Calculated properties

DFT (r2SCAN) gives Sc2AlTe [Cmcm] a volume of 23.2 Å³ per atom. r2SCAN+rVV10 gives Ge13Sb13Te32 [P1] a volume of 31.1 Å³ per atom. PBE0 gives Ti3GeO8 [P2/m] a volume of 10.1 Å³ per atom. r2SCAN+rVV10 predicts that 1T-TiS2 has a volume of 19.3 Å³ per atom. As measured, TiS2 (P-3m1) has a volume of 18.96 Å³/atom (diffraction). DFT (r2SCAN) predicts that Pd5TlSe [P4/mmm] has a volume of 16.9 Å³ per atom. rev-vdW-DF2 gives ZrS5 [Cmcm] a volume of 22.2 Å³ per atom. DFT (r2SCAN) predicts that Dy3S2 [R-3m] has a volume of 23.8 Å³ per atom. rev-vdW-DF2 gives HfTeS [P3m1] a volume of 26.1 Å³ per atom. r2SCAN+rVV10 gives KGe3AsP2 [Pnma] a volume of 24.2 Å³ per atom. DFT (r2SCAN) predicts that Cd2Ti3O8 [C2/m] has a volume of 12.0 Å³ per atom. DFT-PBEsol predicts that Ba15PdHf16O48 [Imm2] has a volume of 14.3 Å³ per atom. r2SCAN+rVV10 predicts that Sc4HfN4 [R-3m] has a volume of 12.8 Å³ per atom. r2SCAN+rVV10 gives YPd4Al8 [I4/mmm] a volume of 15.9 Å³ per atom. HSE06+D3 gives wurtzite LiBr a volume of 23.4 Å³ per atom. Experimentally, LiBr (Fm-3m) has a volume of 20.81 Å³/atom (diffraction). r2SCAN+rVV10 predicts that Ag2ZnSnTe2Se2 [C2] has a volume of 28.6 Å³ per atom. r2SCAN+rVV10 gives KAgSe [Cmcm] (no spin) a volume of 28.2 Å³ per atom. Experimentally, KAgSe (P4/nmm) has a volume of 25.84 Å³/atom (diffraction).